| compound | space group | system | functional | atomic volume [Å3/atom] | measured |
|---|---|---|---|---|---|
| shandite Ni3S2Sn2 | - | - | SevenNet-l3i5 (machine-learned potential) | 16.9 | volume = 16.19 Å³/atom (diffraction) |
| W | Im-3m | - | LDA | 15.4 | volume = 15.85 Å³/atom (diffraction) |
| B1 NY | - | - | LDA | 13.9 | volume = 14.50 Å³/atom (diffraction) |
| rock-salt YS | Fm-3m | -1.6% biaxial strain in the (001) plane | rev-vdW-DF2 | 20.2 | unstrained YS (Fm-3m): volume = 20.65 Å³/atom (diffraction) |
| Pb2SSe | P3m1 | - | MACE-MPA-0 (machine-learned potential) | 29.5 | - |
| wurtzite GeC | P63mc | at 1.5 GPa | PBEsol | 11.9 | - |
| cubic AlSb | - | -3% biaxial strain parallel to (110) | PBE | 29.1 | unstrained AlSb (F-43m): volume = 28.86 Å³/atom (diffraction) |
| antifluorite Rb2Se | - | - | PET-OMat-S (machine-learned potential) | 44.7 | volume = 42.97 Å³/atom (diffraction) |
| cubic BP | - | P = 20 GPa | PET-OMAD-S (machine-learned potential) | 10.4 | BP (F-43m) at ambient pressure: volume = 11.77 Å³/atom (diffraction) |
| half-Heusler GaLiSi | - | - | MS2 | 17.0 | volume = 18.83 Å³/atom (diffraction) |
| CGe2Si | P-4m2 | [001] axis strained uniaxially by -2% | PBE+D3 | 16.6 | - |
| L12 Pd3Ti | Pm-3m | - | PBEsol | 14.4 | volume = 13.94 Å³/atom (diffraction) |
| AgSn3 | P-3m1 | - | PBEsol | 23.9 | - |
| delta-NW | - | - | r2SCAN | 10.2 | volume = 10.23 Å³/atom (diffraction) |
| MgLiBi | F-43m | - | PBEsol | 22.6 | - |
| GaInN2 | P-4m2 | - | PBEsol | 13.3 | - |